{"formula": "GaYN2", "sg": "P-4m2", "xc": "DFT-PBEsol", "long-wavelength index of refraction (isotropic average)": 2.680}
{"formula": "B2 RhAl", "sg": "Pm-3m", "case": "at 6 GPa", "xc": "DFT-r2SCAN", "electrical resistivity at 300 K [μΩ cm]": 4}
{"formula": "rock-salt TaC", "sg": "Fm-3m", "xc": "DFT-PBE", "volume [Å³ per atom]": 11, "experimental value": "volume = 11.04 Å³/atom (diffraction)"}
{"formula": "HgGaO2", "sg": "P63/mmc", "xc": "PET-MAD-S 1.6 (machine-learned potential)", "lowest zone-centre optic mode frequency (negative when imaginary) [cm-1]": -135.2}